First-principles data

## Nb3SI4Cl3 (P3m1)
r2SCAN+rVV10 results
VB1–VB2 splitting: 0.00 eV

## Hf₂Ir (I4/mcm, #140)
r2SCAN results
L* (CIELAB colour): 76
CIE 1976 a* coordinate: 3
CIE b*: 0.00
metric chroma C*ab: 3

## BaSrCdSb₂ (Cmc2₁, #36)
r2SCAN+rVV10 results
∂Eg/∂p: -101 meV/GPa
theoretical ∂Eg/∂(ln V): 3.29 eV
theoretical V(∂Eg^dir/∂V): 1.04 eV
incompressibility K: 32.6 GPa

## YIr₃P (I4mm, #107)
r2SCAN results
volume: 16.6 Å^3/atom

## Ni₆SnSe₂ (I4mm, #107)
HSE06 results
size of the largest magnetic moment inside any nickel atomic sphere: 0.95 μ_B

## La₃OS₂ (P3̄m1, #164)
r2SCAN results
plasma energy ħω_p: 4.14 eV
Fermi-surface rms average of vF: 5.56 ×10⁵ m/s
ρλ: 17.2 ×10⁻¹⁶ Ω m²
ωp,min: 3.51 eV
maximum plasma frequency: 5.18 eV
resistivity scaling figure of merit ρλ for the best axis: 12.1 ×10⁻¹⁶ Ω m²

## BiCuGe₂S₆ (C2/c, #15)
r2SCAN results
theoretical minimum direct band gap with spin-orbit coupling: 0.96 eV

## Ce₄Co₂Sn₅ (C2/m, #12)
r2SCAN results
average Bader charge of Ce: 1.33 e
average Bader charge of Co: -0.51 e
average Bader charge of Sn: -0.86 e

## Sr2V3O8(OH) (P21/m)
r2SCAN+U shifted to the HSE06 gap results
direct-transition absorption onset at α = 1 × 10⁴ cm⁻¹: 3.88 eV
theoretical absorption onset energy minus bandgap: 0.75 eV
direct-transition absorption onset at α = 10 × 10⁴ cm⁻¹: 4.13 eV
direct contribution to the absorption coefficient at 589 nm: 0.00 per μm
photovoltaic efficiency limit of a 0.5 μm film from direct optical transitions: 0.4 %

## Sc₃MgIr₈ (P3m1, #156)
r2SCAN results
L* (CIELAB colour): 84
CIE 1976 a* coordinate: -1
CIE b*: 3
metric chroma C*ab: 3

## Sc₃Au₃Sb₄ (I4̄3d, #220)
r2SCAN + SOC results
SOC-induced valence-band spin splitting: 52 meV
conduction-band spin splitting: 0.00 meV

## Sr₂Pt₄CuGe₃ (P4̄m2, #115)
r2SCAN results
Cu quadrupolar coupling magnitude: 5.18 MHz
highest Cu NQR frequency: 2.59 MHz

## KInS₂ (C2/c, #15)
r2SCAN+rVV10 results
second-order elastic constant C11: 46.8 GPa
second-order elastic constant C12: 26.1 GPa
second-order elastic constant C13: 19.4 GPa
second-order elastic constant C22: 46.5 GPa
second-order elastic constant C23: 19.1 GPa
second-order elastic constant C33: 50.5 GPa

## tetragonal Rb₂KScF₆
r2SCAN results
volume: 18.1 Å^3/atom
observed: volume 18.27 Å³/atom (240 K, diffraction)

## La₁₂Co₆Sn (Im3̄, #204)
r2SCAN results
EFG Vzz (La): 7.14 ×10²¹ V/m²
La quadrupolar asymmetry parameter ηQ: 0.84
La quadrupolar coupling magnitude: 35.6 MHz
highest La NQR frequency: 7.05 MHz
EFG Vzz (Co): -3.82 ×10²¹ V/m²
Co quadrupolar asymmetry parameter ηQ: 0.03

## MnScZr₂S₆ (R3, #146)
HSE06 results
theoretical band gap in one spin channel: 2.21 eV

## MoIr5Al4 (P4/mmm)
r2SCAN results
theoretical energy band gap: 0.00 eV

## Y₃Sb₂Te (Immm, #71)
r2SCAN+rVV10 results
volume: 29.4 Å^3/atom

## Y₆RhTe₂ (P6̄2m, #189)
r2SCAN+rVV10 results
average Bader charge of Y: 1.15 e
average Bader charge of Rh: -2.95 e
average Bader charge of Te: -1.85 e

## In₅Te (Cmmm, #65)
r2SCAN results
density of states at the Fermi level with spin-orbit coupling: 0.43 per eV per atom

## Pd₃PtGe (C2/m, #12)
r2SCAN results
real permittivity ε′ at 633 nm: -7.6
dielectric loss factor ε″ at 633 nm wavelength: 18

## Fr₅CuO₂Se (P4/mmm, #123)
r2SCAN+rVV10 shifted to the HSE06 gap results
no(589 nm): 2.02
index of refraction for c-polarized light (589 nm): 2.04

## SrCo2O4 (Pmmn)
r2SCAN+U shifted to the HSE06 gap results
long-wavelength refractive index: 2.16
electronic part of the relative permittivity (εel): 4.66
refractive index n (λ = 589 nm): 2.24
optical birefringence (λ → ∞): 0.129
birefringence at a wavelength of 589 nm: 0.152
Abbe number (νd): 20

## K₂SiO₂(OH)₂·5H₂O (P2₁, #4)
r2SCAN+rVV10 results
3p orbital population per K atom (occupied states): 6.0
mean energy of the filled potassium 3p states measured from the valence band edge: -10.91 eV
1s orbital population per H atom (occupied states): 0.4
mean energy of the filled hydrogen 1s states measured from the valence band edge: -6.43 eV
3p orbital population per Si atom (occupied states): 0.9
mean energy of the filled silicon 3p states measured from the valence band edge: -3.80 eV